Calculated properties

* Na2MnCl4 [Pbam]: GGA-PBE formation energy -1.53 eV/atom
* Cr2LiO4 [Pmc21, #26]: r²SCAN net spin moment 0.71 μB/atom
* LiBaF3 [Pm-3m]: HSE computed energy band gap 8.75 eV; vs measured: optical gap 10.08 eV (single crystal, VUV absorption edge)
* Fe2LiP2 [I4/mmm, #139]: r²SCAN volume per atom 12.6 Å³/atom
* Cr2VWO8 [Immm]: PBE+U net spin moment 0.58 μB/atom
* LiSbO3 (lithium antimonate) [C2/c, #15]: HSE computed energy band gap 4.66 eV
* AgRbO [I4/mmm, #139]: r2SCAN+rVV10 net spin moment 0.00 μB/atom
* Pt2CoFe [I-4m2, #119]: r2SCAN+rVV10 net spin moment 1.46 μB/atom
* Lu3LiO5 [Cmcm, #63]: HSE net spin moment 0.00 μB/atom
* CrRb3O4 [I-42m, #121]: GGA-PBE ρ 3.57 g/cm^3, energy relative to the most stable decomposition products -1 meV per atom, cohesive energy 4.16 eV/atom, electronic density of states at the Fermi level N(E_F) 0.64 per eV per atom
* PbCdTi6 [Amm2, #38]: r²SCAN volume per atom 18.6 Å³/atom
* FeLiSi2O6 pyroxene [P21/c, #14]: r2SCAN+U volume per atom 10.4 Å³/atom; vs measured: volume 10.32 Å³/atom (100 K, diffraction)
* CuAlO5P [C2/m, #12]: r²SCAN net spin moment 0.00 μB/atom
* YTiF6 [Immm]: r2SCAN+U formation energy -4.04 eV/atom
* TiSi2 (titanium disilicide) [P6422, #181]: r²SCAN ρ 4.12 g/cm^3, energy relative to the most stable decomposition products 38 meV per atom, cohesive energy 5.18 eV/atom, electronic density of states at the Fermi level N(E_F) 0.39 per eV per atom; vs measured: TiSi2 (Fddd): density 4.08 g/cm³ (X-ray density, X-ray diffraction)
* Cd2BiNaSe4 [P-3m1, #164]: r²SCAN volume per atom 28.1 Å³/atom
* TiAsTe [Immm, #71]: r2SCAN+rVV10 ρ 6.92 g/cm^3, energy relative to the most stable decomposition products -13 meV per atom, cohesive energy 4.29 eV/atom, electronic density of states at the Fermi level N(E_F) 0.11 per eV per atom
* CuBaTlS3 [Cmcm, #63]: HSE computed E_g^dir 0.34 eV
* Sn2NaP2 [R-3m, #166]: rev-vdW-DF2 volume per atom 24.1 Å³/atom
* OsGaSr2O6 [P4/mmm, #123]: r²SCAN largest atom-resolved magnetic moment 1.12 Bohr magnetons, saturation magnetization 0.25 T
* Cs4ZnAs2 [R-3m]: r²SCAN formation energy -0.59 eV/atom
* BeGaBS4 [I-4]: HSE computed energy band gap 3.83 eV
* Al2Ga2CuNi5 [R-3m, #166], spin polarization neglected: r²SCAN volume per atom 11.6 Å³/atom
* ordered Rb3LaI3.5Br2.5 [P1, #1]: r2SCAN+rVV10 net spin moment 0.00 μB/atom
* CdI2 [R3m]: r2SCAN+rVV10 ρ 5.65 g/cm^3, energy relative to the most stable decomposition products -80 meV per atom, cohesive energy 2.12 eV/atom; vs measured: CdI2 (phase not stated): cohesive energy 1.77 eV per atom; CdI2 (α, hexagonal): density 5.67 g/cm³ (303 K)
* BaLiSF [P4/nmm, #129], gap: HSE06: the Bethe-Salpeter equation (on r2SCAN's bands) lowest singlet exciton binding energy from the Bethe–Salpeter equation 0.631 eV, E(first bright exciton) − E(S_1) 213 meV, total oscillator strength density of the lowest-lying bright exciton 1.05 per nm³, first bright exciton's oscillator strength in its most strongly absorbed polarisation 1.6 per nm³, E(S_1) − E(T_1) 77.2 meV
* CoCuLuSrO5 [P4mm, #99]: r2SCAN linear response width of the magnon spectrum calculated by linear response 562 meV, linear-response Curie–Weiss temperature Θ_CW -1076 K, magnon velocity from linear response 72.1 km/s
* ZnAl2Se4 [Amm2]: HSEsol computed E_g^dir 2.04 eV, ρ 4.39 g/cm^3, energy relative to the most stable decomposition products 47 meV per atom; vs measured: ZnAl2Se4 (I-4): band gap 3.52 eV (13 K, optical energy gap), density 4.37 g/cm³ (direct experimental density, not x-ray)
* K2NaYF6 [Fm-3m]: r²SCAN B_0 42 GPa
* Pt2Bi [Fd-3m]: r²SCAN volume per atom 19.2 Å³/atom
* Na2CdC2O6 [R-3, #148]: r²SCAN volume per atom 11.5 Å³/atom
* Ru2YO6 [P-31m, #162]: r²SCAN largest atom-resolved magnetic moment 1.34 Bohr magnetons, saturation magnetization 0.00 T, lowest energy among non-FM spin configurations, referenced to FM -13 meV per magnetic atom